Simulation summary

compound	symmetry	case	theory	remark	result	experimental value
Na3Mn2BiO6	C2	+2.25% biaxial strain in the (001) plane	HSE06 hybrid DFT	-	net magnetic moment 0.00 μB per atom	-
cubic ordered SnAs0.75P0.25	Pm-3m	-	TM	doubtful	density of states within about 0.2 eV of the Fermi level 0.277 states/eV per atom	-
trigonal bismuth oxyfluoride (BiOF)	P3m1	-	DFT-LDA	-	calculated band gap 1.75 eV	BiOF (P4/nmm): band gap 3.64 eV (optical gap)
rhombohedral ordered Si0.2Ge0.8	R-3m	+2% biaxial strain in the (11-20) plane	Tersoff (force field)	-	energy relative to the unstrained cell 9.532 meV/atom; mean in-plane stress, positive in tension 3.349 GPa	-
tetragonal zinc telluride (ZnTe)	P42/mnm	-	PBEsol+U	-	onset of strong absorption (10 per μm) 2.702 eV; reflectance at 589 nm 29.44 %; refractive index at 589 nm 3.347; extinction coefficient at 589 nm 0.281; refractive index at 193 nm 1.241; extinction coefficient at 193 nm 2.401	ZnTe (F-43m): refractive index 3.1 (single crystal, at 590 nm)
tetragonal AgCu3Zn4	P4/mmm	-1.5% uniaxial strain along [001]	DFT (PBEsol)	-	calculated band gap 0.00 eV	-
monoclinic PdSiS2Se	C2/m	-	r2SCAN+rVV10	-	formation energy -0.61 eV per atom	-
orthorhombic Rb2Ag2HfSe4	C222	on the lattice of Rb2Ag2HfS4	rMS-RPBEl	-	calculated smallest direct gap 2.409 eV	-
hexagonal VCu3	P63/mmc	-	r2SCAN meta-GGA	-	net magnetic moment 0.00 μB per atom	-
K2NiF4-type calcium orthogermanate	-	+1% uniaxial strain along [110]	TPSS	-	calculated smallest direct gap 3.524 eV	-
hexagonal TiPdS2	P-6m2	-	HSE06 hybrid DFT	-	elastic constant C13 58.86 GPa; elastic constant C33 395.6 GPa; elastic constant C44 14.35 GPa; Poisson's ratio (Hill average) 0.350; longitudinal speed of sound in a polycrystal 5.280 km/s; transverse speed of sound in a polycrystal 2.536 km/s	-
cubic CoIr3Ga4	Im-3m	-	BEEF-vdW	-	density of states within about 0.2 eV of the Fermi level 0.375 states/eV per atom; spin polarisation near the Fermi level 41.77 %; largest spin moment on one atom 0.841 μB	-